Computed values

TaNbP2 [Imm2]
functional: PW91
volume per atom: 16 Å³/atom

hcp Cd
functional: RPBE
volume per atom: 24 Å³/atom
observed: volume 21.59 Å³/atom (diffraction)

tetragonal ZrO₂, (110)-plane biaxial strain: +1.5%
functional: PBEsol
volume per atom: 11 Å³/atom
observed: unstrained ZrO2 (P42/nmc): volume 11.16 Å³/atom (diffraction)

LiGaS₂ [No. 164], (0001)-plane biaxial strain: +3%
functional: PBEsol
volume per atom: 17 Å³/atom
observed: unstrained LiGaS2 (Pna21): volume 19.90 Å³/atom (diffraction)

Hf₂ZrSe₆ [No. 71]
functional: MACE-MPA-0 (machine-learned potential)
volume per atom: 23 Å³/atom

WS₂ [No. 194]
functional: PET-MAD-S 1.6+D3(BJ) (machine-learned potential)
volume per atom: 18 Å³/atom
observed: volume 17.68 Å³/atom (diffraction)

ThNi₂Ge₂ [No. 139], (001)-plane biaxial strain: -0.75%
functional: SevenNet-l3i5 (machine-learned potential)
volume per atom: 17 Å³/atom

MgCd2ZnO4 [P3m1], -0.5% biaxial strain in the (11-20) plane
functional: PBE
volume per atom: 15 Å³/atom

Li₅Co₅B₂ [No. 216]
functional: PBE
volume per atom: 11 Å³/atom

CaMgHfGe₂ [No. 65], (001)-plane biaxial strain: -1%
functional: PBEsol
volume per atom: 20 Å³/atom

hcp Ni [P63/mmc]
functional: SevenNet-0 (machine-learned potential)
volume per atom: 11 Å³/atom
observed: Ni (Fm-3m): volume 10.94 Å³/atom (293 K, diffraction)

BP [P63/mmc]
functional: LDA
volume per atom: 15 Å³/atom
observed: BP (F-43m): volume 11.77 Å³/atom (diffraction)

HfVSi₄ [No. 38], at 5 GPa
functional: PBE
volume per atom: 14 Å³/atom

L12 CuPt3 [Pm-3m]
functional: LDA
volume per atom: 14 Å³/atom

GeSi₅N₈ [No. 6], (100)-plane biaxial strain: -1.5%
functional: LDA
volume per atom: 10 Å³/atom

Zn₃Bi₂ [No. 224], at 1.5 GPa
functional: r2SCAN
volume per atom: 26 Å³/atom

ZrW₂Mo [No. 10], at 20 GPa
functional: PBE
volume per atom: 16 Å³/atom

HfCo₆Ge₆ [No. 191]
functional: LDA
volume per atom: 12 Å³/atom

Hf₃GeO₈ [No. 115]
functional: r2SCAN+SOC
volume per atom: 11 Å³/atom

2H delafossite CuInO₂, (112̄0)-plane biaxial strain: -1.6%
functional: PBEsol
volume per atom: 13 Å³/atom
observed: unstrained CuInO2 (R-3m): volume 13.60 Å³/atom (diffraction)

Ti₄NbN₅ [No. 71]
functional: vdW-DF2
volume per atom: 11 Å³/atom

Ba₂TiSnO₆ [No. 225]
functional: rigid-ion Morse (force field)
volume per atom: 13 Å³/atom

GeSi₄C [No. 156], (0001)-plane biaxial strain: +2%
functional: PBEsol
volume per atom: 18 Å³/atom

Al2PAs [P3m1]
functional: PET-OMAD-S (machine-learned potential)
volume per atom: 22 Å³/atom